Calculated properties

PBEsol gives beta′-ZnAg (space group Pm-3m) a c44 of 67.48 GPa and a ν_VRH of 0.388. Experimentally, ZnAg (Pm-3m) has a C44 of 54.8 GPa (ultrasonic pulse-echo data of Matsuo 1980). PBE0@PBE gives a sheet of W2MoS3Se3 a calculated VBM–CBM gap of 2.9 eV. LAK predicts that trigonal Y₂O₂Se (space group No. 164) (-1% [0001] uniaxial strain) has a directionally averaged hole effective mass (harmonic mean) of 0.762 mₑ, a total energy per atom referenced to zero strain of 1.076 meV per atom and a uniaxial stress (+ tensile, − compressive) of -1.692 GPa. PBE gives PbSiC2 (space group P3m1) (-1% biaxial strain in the (0001) plane) a total energy per atom referenced to zero strain of 3.101 meV per atom and a mean in-plane normal stress in the tension-positive convention of -3.417 GPa. PET-OMat-S (machine-learned potential) predicts that tetragonal ZrS₂ (space group No. 137) (remark: doubtful: it includes the strain energy of another functional's geometry) has an E − E(P21/c) of 154.5 meV per atom. SevenNet-0 (machine-learned potential) gives orthorhombic Pd₂As (space group No. 36) (-1.5% equibiaxial strain in (001)) a V/N of 16 Å³/atom. As measured, unstrained Pd2As (Cmc21) has a volume of 14.98 Å³/atom (diffraction). r²SCAN gives monoclinic Zr₄AgCu (space group No. 12) (+2.25% [010] uniaxial strain) a longest Zr bond length in the first coordination shell of 3.584 Å and an average transverse strain of -0.755 %. PBEsol predicts that Hf2NbN3 (space group P-3m1) (+4.5% uniaxial strain along [0001], other dimensions held) (remark: doubtful) has a total energy per atom referenced to zero strain of 30.37 meV per atom. PBEsol predicts that rhombohedral Sb₂O₂Te (space group No. 160) has a calculated Eg^dir of 0.813 eV. PBEsol predicts that rhombohedral CuBiS₃ (space group No. 161) (6 GPa) (remark: doubtful) has a DOS near EF (about ±0.2 eV) of 0.485 states/eV per atom. HSE06@PBE gives a sheet of SnBi2Te4 (on the lattice of GeBi2Te4) a valence band maximum below the vacuum level of 4.8 eV. PBE+SOC predicts that cubic MoSTe (space group No. 216) (cell parameters taken from SnSTe) (remark: doubtful) has a DOS near EF (about ±0.4 eV) of 0.801 states/eV per atom.